DFT results

formula  symmetry  system  theory  volume [Å³/atom]  experiment
RhRuYAs2  I-4m2  -  HSE06  17.0  -
Ag2CsF3  Immm  -  r²SCAN+SOC  19.0  -
ilmenite-type SnCaO3  -  -3% strain applied along the [11-20] axis  rigid-ion Morse (force field)  13.2  unstrained SnCaO3 (R-3): volume 13.29 Å³/atom (diffraction)
Hg2CdTe3  Cmc2_1  -  HSE06  35.4  -
Cu3Sn4  C2/m  -  r²SCAN  20.0  -
CuTa5  C2/m  -  r²SCAN  17.1  -
BaSi2  P6/mmm  -  r²SCAN  25.0  volume 26.87 Å³/atom (diffraction)
AlInBeSe3S  P1  -  r²SCAN+rVV10  23.1  -
ordered ZnBr0.5Cl1.5  Fmm2  -  HSE06+D3(BJ)  24.9  -
Ru3CaB2  P6/mmm  -  SevenNet-l3i5 (machine-learned potential)  13.4  -
ordered ZnS0.5Se0.5  P-4m2  -  PBEsol  20.7  -
Al3P2As  Imm2  -  PBEsol  21.2  -
Pd3Si2  R-3m  (0001) biaxial strain, ε = +1.2%  r²SCAN  14.5  -
NiRe2O8  P-3m1  +3% biaxial strain in the (0001) plane  LDA+U  14.6  -
TiRe2Mo  Fm-3m  -  WC  15.0  -
thortveitite (Sc2Si2O7)  C2/m  -  r²SCAN  11.6  volume 11.47 Å³/atom (diffraction)
ZnAgPt2  P4/mmm  external pressure of 6 GPa  r²SCAN+rVV10  14.5  -
SnSr4Te5  R-3m  -  r²SCAN+rVV10  36.1  -
AlCuPtZr  F-43m  -  HSE06  15.9  -
AlB3N3As  R3m  -  BEEF-vdW  9.1  -
TiNa2Rb2Se4  C222  -  BEEF-vdW  35.7  -
GeTiO4  Cmmm  -  vdW-DF  10.7  -
WNbSe2Te2  P3m1  -  rVV10  24.8  -
thortveitite-type Sc2Ge2O7  C2/m  (100) biaxial strain, ε = -1.5%  HSE06  12.3  -
BaSrCa4La2Ni2  I4/mmm  -  optB86b-vdW  35.4  -
OsYNaH6  F-43m  external pressure of 8 GPa  HSE06  8.8  -
V4MoSc  F-43m  -  r²SCAN  15.1  -
Sn2ZrO6  P-31m  -  PBEsol  12.2  -
kesterite Cu2ZnGeS4  I-4  +1% biaxial strain in the (100) plane  r²SCAN  18.7  -
InAl3AsBi3  Amm2  -  PET-MAD-S 1.6 (machine-learned potential)  31.2  -
WHfSi  Pnma  -  PBEsol  16.2  -
cotunnite HfO2  Pnma  -1% strain applied along the [010] axis  PET-OMat-S (machine-learned potential)  10.0  unstrained HfO2 (P21/c): volume 11.53 Å³/atom (diffraction)